DFT results

We ran r2SCAN on TaWMo2P4 (Amm2) (-1% biaxial strain in the (001) plane) and found that its computed energy band gap is 0.0 eV.

When cubic GeTe (Fm-3m) is calculated with PBEsol, the computed energy band gap is 0.2 eV. Experiment gives GeTe (R3m) an optical gap of 0.8 eV (crystalline, approximate absorption edge, probably Burstein-shifted above the true gap).

We ran HSE06@PBE on InGaN2 (P3m1) (-4.5% uniaxial strain along [1-100], other dimensions held) and found that its computed energy band gap is 1.2 eV. When In0.5Ga0.5N (alloy, wurtzite, P63mc) is measured, the band gap is 1.75 eV (film, 295 K, optical absorption).

We ran LDA on HfCl4 (P2/c) and found that its computed energy band gap is 3.8 eV.

We ran LAK on RuCoNi2 (C2/m) (on the lattice of FeCoNi2) and found that its computed energy band gap is 0.0 eV.

When Co2RuO4 (Imma) (+2% uniaxial strain along [010]) is calculated with HSEsol, the computed energy band gap is 0.0 eV.

When HfZrSi2O8 (I-4) (on the lattice of HfZrGe2O8) is calculated with PBEsol, the computed energy band gap is 3.9 eV.

We ran BLYP on double perovskite Sr2MgWO6 (I4/m) and found that its computed energy band gap is 3.1 eV. In experiments on it, the optical gap is 3.6 eV (at room temperature, from the onset of optical absorption).